Simulation summary

GFN1-xTB (tight binding) gives the titanium sulfide TiS2 (space group I4_1/amd) (remark: doubtful: it relaxed to a cell whose proportions differ from the given one's by over 8%) a calculated smallest direct gap of 0.618 eV.
Experiment gives Ga0.75Al0.25N (alloy, P63mc) a band gap of 3.95 eV (film, 106 nm, 300 K, spectroscopic ellipsometry). r2SCANh gives ordered Ga0.75Al0.25N (space group P3m1) a calculated smallest direct gap of 3.545 eV.
PBE+SOC gives layered LiRhO2 (-1% biaxial strain in the (0001) plane) a calculated smallest direct gap of 1.471 eV.
GW (G0W0@PBEsol) predicts that rock-salt MgS (+1.5% uniaxial strain along [110]) has a calculated smallest direct gap of 5.003 eV.
In the lab, unstrained AlAs (F-43m) shows a smallest direct gap of 3.1 eV. GW (G0W0@PBE) predicts that zinc-blende AlAs (-1.5% uniaxial strain along [110]) has a calculated smallest direct gap of 2.671 eV.
r2SCAN+rVV10 gives ordered MgS0.5Te0.5 (space group P-4m2) a calculated smallest direct gap of 2.217 eV.
PBE0@PBE predicts that GaBP2 (space group R3m) (+1% biaxial strain in the (0001) plane) has a calculated smallest direct gap of 2.649 eV.
HSE06@PBE gives ordered Cd0.5Zn0.5S (space group R3m) a calculated smallest direct gap of 2.381 eV.
Measurements on CaS (Fm-3m) find a smallest direct gap of 5.34 eV (NaCl structure, 2 K, at X). AM05 predicts that rock-salt CaS (space group Fm-3m) has a calculated smallest direct gap of 3.040 eV.
In the lab, unstrained AlP (zincblende, F-43m) shows a smallest direct gap of 3.63 eV (4 K, optical). GW (G0W0@PBE) gives zinc-blende AlP (-1.2% biaxial strain in the (001) plane) a calculated smallest direct gap of 4.266 eV.
In the lab, ZnO (P63mc) shows a band gap of 3.2 eV (bulk). GGA-PBE predicts that rock-salt ZnO (space group Fm-3m) has a calculated smallest direct gap of 2.314 eV.
LAK predicts that ordered Sc0.5Al0.5N (space group R3m) (-0.8% uniaxial strain along [1-100]) has a calculated smallest direct gap of 3.817 eV.